First-principles data

Sn₂Au₂CuAg(001) surface (Immm), thickness t = 20.3 Å by LDA (VWN) => computed band gap 0.00 eV
AlIn₂(010) surface (Fddd), thickness t = 9.7 Å by DFT (r2SCAN) => computed band gap 0.00 eV
Pd2AuCuSn4 (P-3m1), (11-20) surface, 10.3 Å film by HSEsol => computed band gap 0.00 eV
Ag₄NaCl₅(100) surface (I4/mmm), thickness t = 5.8 Å by hybrid DFT (HSE06) (remark: doubtful: the cells may differ in a second way, such as a distortion that only some of them made, so their differences needn't come from the stated change) => computed band gap 2.71 eV
WMoC2 (Imm2), (100) surface, 7.2 Å film by hybrid DFT (HSE06) => computed band gap 0.00 eV; vs measured: bulk WMoC2 (hexagonal, P-6m2): band gap 0 eV (a metal, no gap)
scheelite-type ScVO4 (I41/a), (001) surface, 7.9 Å film by HISS => computed band gap 4.76 eV; vs measured: bulk ScVO4 (I41/amd): optical gap 3.49 eV (77 K, lowest band of the luminescence excitation spectrum)
CuAu₂, (001) thin film, around 11 angstroms thick, outermost gold swapped out for zinc by HISS => computed band gap 0.00 eV
Zr₂Hf₂Se₄Te₃S (Cm) by rev-vdW-DF2 => computed band gap 0.00 eV
TaNb5W2 (I4/mmm), (100) surface, 4.6 Å film by HISS => computed band gap 0.00 eV
ScIn2GaO6 (R3) by DFT (LDA) => computed band gap 2.55 eV
Nb₅HfC₄(100) surface (C2/m), thickness t = 6.6 Å by HSEsol => computed band gap 0.00 eV
Sr₂N₂F (C2/c) by DFT (PBEsol) => computed band gap 0.00 eV
BiInSc₄N₂ (Amm2) by hybrid DFT (HSE06) => computed band gap 0.00 eV
W₂InScO₈ (P3̄m1) by r2SCANh => computed band gap 4.65 eV
Sc₂SbS(112̄0) surface (R3m), thickness t = 5.6 Å by HSEsol => computed band gap 0.00 eV
Eu₂O₂S (P3̄m1) by hybrid DFT (HSE06) (remark: doubtful) => computed band gap 1.86 eV
ordered Sn₀.₅Ge₀.₅O₂(001) surface (C2/m), thickness t = 14.8 Å by r2SCAN+D3(BJ) => computed band gap 3.04 eV
Nb6Mo5Al (Immm), (001) surface, 6.8 Å film by DFT (PBEsol) => computed band gap 0.00 eV
delafossite copper(I) gallium oxide(101̄0) surface (R3̄m), thickness t = 5.1 Å by HISS+SOC => computed band gap 0.63 eV; vs measured: bulk CuGaO2 (R-3m): band gap 2.55 eV (powder, optical absorption)
Pd13Si2 (P-1), (100) surface, 9.7 Å film by r2SCAN+SOC => computed band gap 0.00 eV
MnIr2Al3 (P4/mmm), (110) surface, 8.3 Å film by DFT (r2SCAN) => computed band gap 0.00 eV
Rh2AgSi (P4/mmm), (110) surface, 4.0 Å film by r2SCAN+SOC => computed band gap 0.00 eV
SrSiF (C2/m) by TASK => computed band gap 0.60 eV
SnTiS₃Se (Cm), nanosheet, 1 layer thick by HISS => computed band gap 0.72 eV